| Formula | Space group | Method | Mean atomic volume [Å³/atom] | experimental value |
|---|---|---|---|---|
| BaSrAuCl2F3 | #67 | r²SCAN | 21.8 | - |
| ThOTe | P4/nmm | r2SCAN+D4 | 21.8 | volume = 21.27 Å³/atom (100 K, diffraction) |